| compound | space group | system | method | remark | result | experimental value |
|---|---|---|---|---|---|---|
| thortveitite (Sc$_{2}$Si$_{2}$O$_{7}$) | - | temperature: 300, mass of: Si, mass: 47.9 | Boltzmann equation in r2SCAN, with Si's mass set to 47.9 | - | coherence fraction κ$_{C}$/(κ$_{P}$ + κ$_{C}$) at room temperature from r2SCAN BTE calculations with one element's mass modified 4.87 %; r2SCAN BTE 4ph share of heat-carrying phonon scattering at room temperature with mass substitution on one element 15.7 %; phonon mean free path at 50% cumulative lattice thermal conductivity at room temperature (BTE, r2SCAN, one element's mass changed) 39.4 nm; r2SCAN phonon thermal conductivity in the a direction at room temperature from Boltzmann transport theory with one element's mass artificially altered 9.30 W m-1 K-1; b-axis lattice thermal conductivity at room temperature (BTE, r2SCAN) with the atomic mass of one element changed 8.73 W m-1 K-1; phonon thermal conductivity in the c direction at room temperature from the BTE with r2SCAN force constants and one element assigned a different mass 9.93 W m-1 K-1 | - |
| Sr$_{2}$MgGe$_{2}$O$_{7}$ melilite | - | - | HSE06 | - | calculated direct band gap 5.57 eV | - |
| PtInGe | P4/nmm | - | r2SCAN+rVV10 | - | total magnetic moment per atom 0.00 Bohr magnetons per atom | - |
| Li5MoBr8 | Cmmm | - | r2SCAN+U | - | ρ 3.85 g/cm³; ΔE vs. competing phases 0 meV per atom | - |
| InSe$_{3}$ | P1 | (0 1 0)-oriented surface | r2SCAN+rVV10 | - | surface energy γ 0.16 J m-2 | - |
| K3TbCl6 | P21/c | (001) surface | r2SCAN | perhaps lowered by a distortion | surface energy γ 0.20 J m-2 | - |
| RbNbO(P$_{2}$O$_{7}$) | P2$_{1}$/c | (0 0 1)-oriented surface | r2SCAN | - | surface energy γ 0.32 J m-2 | - |
| Y4HgTe3 | Cmmm | - | r2SCAN+rVV10 | - | atomic volume 28.9 Å³/atom | - |
| RbCa2Nb3O10 | P4/mmm | (001) surface | r2SCAN | - | ionization potential 4.58 eV | - |
| Na$_{5}$CuI$_{4}$ | I4/mmm | - | HSE06 | - | calculated band gap E$_{g}$ 1.76 eV | - |
| BiSc$_{4}$Te$_{3}$ | I4/mmm | - | r2SCAN+rVV10 | - | avg. imaginary dielectric constant from band-to-band transitions (800–2500 nm) 5.1; spectrally averaged (700–1350 nm) volume-normalised absorption of a small nanosphere in water 16.3 μm² per μm³; spectrally averaged (400–700 nm) volume-normalised absorption of a small nanosphere in water 14.4 μm² per μm³ | - |
| alpha2-Ti$_{3}$Al | - | - | r2SCAN | - | G 65 GPa; Young's modulus 166 GPa | shear modulus = 59 GPa, Young's modulus = 145 GPa (α2) |
| Rh$_{3}$Te$_{4}$ | C2/m | (2 0 $\bar{1}$)-oriented surface | r2SCAN+rVV10 | - | workfunction 4.75 eV | - |
| AgPS$_{3}$ | C2/m | - | r2SCAN+rVV10 | - | formation energy -0.24 eV per atom | - |
| Pr$_{2}$Ga$_{2}$Ge | Immm | (1 0 1)-oriented surface | r2SCAN | - | surface energy γ 0.76 J m-2 | - |
| γ-LiBO$_{2}$ | - | - | phonons at Γ and the response to a field (r2SCAN) | - | zero-frequency dielectric constant ε(0) given to AMSET 7.7; effective polar-optical-phonon (POP) energy 116 meV | - |
| Li$_{2}$AgGa$_{2}$ | R$\bar{3}$m | (01$\bar{1}$5)-oriented surface | r2SCAN | - | workfunction 3.49 eV | - |
| NaCaMgFeSi4O12 | C2 | - | r2SCAN+U | - | largest local moment 4.03 μB; μ_0M_s 0.00 T; energy advantage of parallel spin alignment over the best alternative arrangement -4 meV per magnetic atom | - |
| Fe$_{2}$Co$_{3}$Al | Cmmm | - | r2SCAN | - | G 122 GPa; Young's modulus 306 GPa | - |
| NaSmTe2 | R-3m | - | r2SCAN | - | formation energy -1.59 eV per atom | - |
| LuInO$_{3}$ | Ibca | - | r2SCAN | - | bulk modulus 165 GPa | - |
| Gd2ZrO5 | C2/c | - | HSE06, on the structure from r2SCAN | - | high-frequency dielectric constant (HSE06) 4.07 | - |
| GaAl$_{2}$N$_{3}$ | Cm | - | r2SCAN | - | ρ 4.27 g/cm³; ΔE vs. competing phases 6 meV per atom; atomization energy per atom 5.36 eV per atom | - |
| triclinic NaNdBr4 | #2 | - | r2SCAN | - | ρ 4.27 g/cm³; ΔE vs. competing phases 19 meV per atom | - |
| AgHg$_{2}$GaSe$_{2}$S$_{2}$ | Cm | - | r2SCAN+rVV10 | - | formation energy -0.34 eV per atom | - |
| V$_{7}$Ir | Im$\bar{3}$m | - | r2SCAN+DMFT at 600 K with a fixed double counting | - | resistivity change with the assumed scattering rate scaled by 0.1 82 % | - |
| MnAu5 | Pmmn | (011) surface | r2SCAN | - | surface energy γ 1.11 J m-2 | - |
| HfZrO$_{4}$ | P2$_{1}$/c | - | r2SCAN | - | ρ 7.27 g/cm³; ΔE vs. competing phases 52 meV per atom; atomization energy per atom 7.62 eV per atom | - |
| Ni$_{7}$(PO$_{4}$)$_{6}$ | P$\bar{1}$ | - | r2SCAN+U | the magnetic order is undecided | largest local moment 1.69 μB; μ_0M_s 0.30 T; magnitude of the spin polarisation P at the Fermi energy 100 %; energy advantage of parallel spin alignment over the best alternative arrangement 2 meV per magnetic atom | - |
| Y4AgIn3 | Im-3m | - | r2SCAN | - | formation energy -0.55 eV per atom | - |
| Ca$_{3}$BiMn$_{4}$O$_{12}$ | Pm | - | r2SCAN | - | bulk modulus 190 GPa | - |
| La$_{6}$TcCo | P$\bar{3}$1m | - | r2SCAN+rVV10 | - | formation energy -0.01 eV per atom | - |